{"formula": "NbWMo2", "sg": "P4/mmm", "xc": "DFT-PBEsol", "K0 [GPa]": 268}
{"formula": "Al₃As₂N", "sg": "Cmc2₁, No. 36", "xc": "DFT-PBEsol", "K0 [GPa]": 101}
{"formula": "GaAl₃N₂As₂", "sg": "Cm, No. 8", "xc": "HSEsol", "remark": "doubtful", "calculated minimum direct energy gap [eV]": 0.692}
{"formula": "HgIn₂Te₂Se₂", "sg": "P2, No. 3", "xc": "mBEEF", "electron band mass [m₀]": 0.12}
{"formula": "Y₂MgAl", "sg": "P4/mmm, No. 123", "xc": "PET-OMAD-S (machine-learned potential)", "K0 [GPa]": 50}
{"formula": "RaSr2S3", "sg": "P-3m1", "xc": "DFT-PBEsol", "cell volume per atom [Å³/atom]": 29.1}
{"formula": "Pd₂AgZn", "sg": "P1̄, No. 2", "xc": "DFT-HSE06", "cell volume per atom [Å³/atom]": 15.4}
{"formula": "Ba₂HfS₂Se₂", "sg": "I4/mmm, No. 139", "case": "+1.2% biaxial strain in the (001) plane", "xc": "PET-OMat-S (machine-learned potential)", "cell volume per atom [Å³/atom]": 29.8}
{"formula": "ZrIrP", "sg": "P6̄2m, No. 189", "xc": "DFT (LDA)", "cell volume per atom [Å³/atom]": 14.9}
{"formula": "β-CuCNS", "sg": "R3m, No. 160", "xc": "DD-RSH-CAM", "calculated minimum direct energy gap [eV]": 4.879, "experiment": "CuCNS (rhombohedral beta-CuCNS, R3m): smallest direct gap = 3.84 eV (film, UV-vis absorption)"}
{"formula": "K₃AlP₂", "sg": "Ibam, No. 72", "case": "+2.4% biaxial strain in the (001) plane, other dimensions held", "xc": "DFT-PBEsol", "remark": "doubtful", "total (electronic + ionic) dielectric constant": 12.1}
{"formula": "NaCl-type RaSe", "xc": "HISS+SOC", "calculated band gap [eV]": 3.12}
{"formula": "Al₂NP", "sg": "R3m, No. 160", "xc": "rev-vdW-DF2", "c44 [GPa]": 50.39, "isotropic Poisson ratio (VRH)": 0.278, "Vickers hardness HV from an empirical formula [GPa]": 8.668, "longitudinal wave velocity of the polycrystalline aggregate [km s⁻¹]": 8.334, "polycrystalline transverse sound velocity [km s⁻¹]": 4.621, "θD from the mean sound velocity [K]": 617.6}
{"formula": "Rb₂CdGeS₄", "sg": "I4̄, No. 82", "xc": "DFT-HSE06", "calculated minimum direct energy gap [eV]": 3.292, "direction-averaged hole mass mh (harmonic mean) [m₀]": 1.320, "G_VRH [GPa]": 8.83, "Hill Young's modulus EH [GPa]": 23.91, "c11 [GPa]": 60.68, "c12 [GPa]": 22.17}
{"formula": "MoSi2-type Zr₂Pd", "sg": "I4/mmm, No. 139", "xc": "DFT-PBEsol", "remark": "without LO-TO splitting", "highest phonon wavenumber at q = 0 (without LO–TO splitting) [cm-1]": 228}
{"formula": "MgCdO₂", "sg": "R3̄m, No. 166", "xc": "DFT-HSE06", "cell volume per atom [Å³/atom]": 11.2}